With LDA, we obtain for H-phase Ti2AlC (-1% [0001] uniaxial strain) an average DOS within approximately ±0.2 eV of the Fermi level of 0.338 states/eV per atom.
With PET-OMat-S (machine-learned potential), we obtain for D019 Co3Mo an E_f of -0.07 eV per atom. Measurements on it find a formation enthalpy of -21.2 kJ/mol, or -0.05493 eV/atom (298 K, solid-electrolyte emf data).